With PBE0, we obtain for orthorhombic ordered Ti0.25Zr0.75O2 [Pmmm] a calculated direct gap Eg,dir of 4.109 eV.

Calculations on monoclinic ordered Sc0.5In0.5N [Pm] with HSE06 yield a calculated direct gap Eg,dir of 2.764 eV.

With PBE, we obtain for trigonal Cu2GaO4Y [P-3m1] a calculated direct gap Eg,dir of 1.138 eV.

With GW (G0W0@PBE), we obtain for CuPt-ordered GaAlAs2 [R3m] (+1.5% uniaxial strain along [0001]) a calculated direct gap Eg,dir of 1.638 eV.

Calculations on GeSiO4 [Cmmm] (+1.5% shear strain between [001] and [010]) with PBE+D3+SOC yield a calculated direct gap Eg,dir of 2.487 eV.

With PBE0@PBE, we obtain for trigonal ordered ZnCl1.5Br0.5 [P3m1] a calculated direct gap Eg,dir of 5.242 eV.

With HSEsol, we obtain for a free-standing 2D crystal of NaSbSeTe (+2.4% uniaxial strain along the shortest lattice vector, other dimensions fixed) a calculated direct gap Eg,dir of 0.499 eV.

Calculations on tetragonal Al2Ga3InN6 [P-4m2] (-2.25% biaxial strain in (110), no Poisson relaxation) with HSE06@PBE yield a calculated direct gap Eg,dir of 2.732 eV.

With PBEsol, we obtain for rock-salt NaCl [Fm-3m] a calculated direct gap Eg,dir of 5.020 eV. Measurements on it find a band gap of 8.5 eV (rock-salt, approximate).

Calculations on Rb2S [Fm-3m] (on the lattice of K2S) with LDA yield a calculated direct gap Eg,dir of 3.009 eV.

With HSE06@PBE, we obtain for monoclinic ordered GaP0.75As0.25 [Cm] a calculated direct gap Eg,dir of 2.201 eV.

With HSE06@PBE, we obtain for Ga7AlN8 [P3m1] a calculated direct gap Eg,dir of 3.382 eV.

With r2SCAN, we obtain for Na2Sb4O11 [R-3c] (-1% biaxial strain in the (10-10) plane) a calculated direct gap Eg,dir of 1.847 eV.

With GLLB-SC, we obtain for a free-standing 2D crystal of ordered W0.5Mo0.5S2 a calculated direct gap Eg,dir of 2.478 eV.

With PBE+SOC, we obtain for a sheet of WMo3SSe7 a calculated direct gap Eg,dir of 1.281 eV.

With PBE, we obtain for cubic ClCu [Fm-3m] a calculated direct gap Eg,dir of 1.739 eV. As measured, ClCu (zincblende, F-43m) has a band gap of 3.43 eV (direct, Gamma6-Gamma7).

Calculations on tetragonal ordered Ba0.5Sr0.5HfO3 [P4/mmm] (in the unit cell of BaSrTi2O6) with PBE0 yield a calculated direct gap Eg,dir of 6.302 eV.

Calculations on cubic ClO4Tl [F-43m] (+3% (001) biaxial strain) with HSE06 yield a calculated direct gap Eg,dir of 6.242 eV.

With PBEsol, we obtain for Ba2InNbO6 [P4/mmm] a calculated direct gap Eg,dir of 1.401 eV.

With HSE06@PBE, we obtain for tetragonal HfO4Pb2 [I4/mmm] (pressure: 4 GPa) a calculated direct gap Eg,dir of 2.805 eV.

Calculations on Sr2AlTaO6 [P4/mmm] (+3.6% shear strain between [001] and [100]) with HSE06 yield a calculated direct gap Eg,dir of 2.944 eV.

With HSE06@PBE, we obtain for GaAl2As3 [P3m1] a calculated direct gap Eg,dir of 1.898 eV.

Calculations on trigonal LaO3Sc [P3m1] with SCAN yield a calculated direct gap Eg,dir of 4.249 eV. In the lab, LaO3Sc (Pnma) shows a band gap of 6.0 eV (onset of optical conductivity).

Calculations on trigonal ordered Hf0.5Zr0.5S2 [P-3m1] (-1.6% strain applied along the [1-100] axis) with GW (G0W0@PBE) yield a calculated direct gap Eg,dir of 2.343 eV.